crystal & space group & system & functional & remark & formation enthalpy [eV atom⁻¹] & experiment \\
\hline
manganese iron silicide (Mn$_{3}$Fe$_{3}$Si$_{2}$) & No. 187 & - & DFT-r2SCAN & doubtful: it includes the strain energy of another functional's geometry & -0.08 & - \\
Ge$_{2}$BiSbS$_{5}$ & No. 160 & - & rev-vdW-DF2 & - & -0.35 & - \\
copper hafnium titanium antimonide (CuHfTiSb$_{3}$) & No. 25 & - & DFT-PBE & doubtful: it includes the strain energy of another functional's geometry & -0.31 & - \\
PtCuAl$_{2}$ intermetallic & No. 99 & - & PET-OMat-S (machine-learned potential) & - & -0.37 & - \\
ordered Sn$_{0.5}$Ge$_{0.5}$SSe & No. 6 & - & DFT (LDA) & - & -0.30 & - \\
paratellurite (tellurium dioxide) & - & - & DFT-PBEsol & - & -1.12 & formation enthalpy -322.7 kJ/mol, or -1.115 eV per atom \\
GeBi$_{2}$In$_{2}$Te$_{7}$ & No. 164 & - & DFT (LDA) & doubtful: it includes the strain energy of another functional's geometry & -0.18 & - \\
ordered NbS$_{0.5}$Se$_{0.5}$Te & No. 156 & - & rev-vdW-DF2 & - & -0.71 & - \\
Ti4NbN5 & I4/m & - & DFT-r2SCAN & - & -1.82 & - \\
VGeO$_{4}$ & No. 65 & - & MS2 & doubtful: it includes the strain energy of another functional's geometry & -2.20 & - \\
GeSiN$_{2}$O & No. 9 & - & PBEsol+D3(BJ) & doubtful: it includes the strain energy of another functional's geometry & -1.27 & - \\
Al2PAs & F-43m & - & DFT (LDA) & doubtful: it includes the strain energy of another functional's geometry & -0.53 & - \\
ordered Ge$_{0.2}$Sn$_{0.8}$C & No. 160 & - & optB88-vdW & - & 1.15 & - \\
Cu$_{3}$Ni intermetallic & No. 221 & - & DFT-PBE & - & 0.01 & - \\
AsSbSeTe$_{2}$ & - & two-dimensional crystal & revPBE & - & -0.12 & - \\
cobalt hydride (CoH$_{3}$) & No. 167 & - & SevenNet-l3i5 (machine-learned potential) & - & 0.30 & - \\
FePt$_{2}$Ni$_{4}$ intermetallic & No. 166 & - & MACE-MPA-0 (machine-learned potential) & - & 0.00 & - \\
Al$_{3}$AsBi$_{2}$ & No. 156 & - & DFT (LDA) & - & -0.11 & - \\
BaAlBO3F2 & P-62c & - & DFT-PBEsol & - & -3.22 & - \\
niobium titanium nitride (Nb$_{2}$TiN$_{3}$) & No. 139 & - & DFT-PBE & doubtful: it includes the strain energy of another functional's geometry & -1.24 & - \\
NbSbI & No. 187 & - & rSCAN & doubtful: it includes the strain energy of another functional's geometry & -0.13 & - \\
strontium aluminum tin oxide (SrAl$_{2}$SnO$_{6}$) & No. 123 & - & DFT-PBE & - & -2.22 & - \\
ordered SnGe$_{0.5}$Si$_{0.5}$O$_{3}$ & No. 146 & - & LAK & doubtful: it includes the strain energy of another functional's geometry & -2.04 & - \\
GeSb$_{2}$S$_{4}$ & No. 119 & - & r2SCAN+rVV10 & doubtful: it includes the strain energy of another functional's geometry & -0.22 & - \\
PdNi intermetallic & No. 166 & - & DFT-r2SCAN & doubtful: it includes the strain energy of another functional's geometry & 0.04 & - \\
lead mercury telluride (PbHgTe$_{2}$) & No. 156 & - & DFT-PBE & - & -0.18 & - \\
Sr2HfZrO6 & Amm2 & - & DFT-r2SCAN & doubtful: it includes the strain energy of another functional's geometry & -3.65 & - \\
Al4Se3S & P3m1 & - & PET-MAD-S 1.6+D3(BJ) (machine-learned potential) & - & -0.86 & - \\
Eu$_{7}$F$_{12}$ClBr & No. 174 & - & PBE+U & - & -3.92 & - \\
ordered Hf$_{0.25}$Zr$_{0.25}$Ti$_{0.5}$O$_{2}$ & No. 21 & - & WC & doubtful: it includes the strain energy of another functional's geometry & -3.30 & - \\
Na2Mg2GeSe & Pmm2 & - & PW91 & - & -0.44 & - \\
Rb$_{2}$Au$_{2}$Zr$_{2}$PN$_{3}$ & No. 42 & - & PET-OMAD-S (machine-learned potential) & - & -0.54 & - \\